{"compound": "β-B₂O₃", "space_group": "Cmc2₁", "measured": "B2O3 (P3121): volume = 9.05 Å³/atom (diffraction)", "method": "r²SCAN", "volume [Å³ per atom]": 7}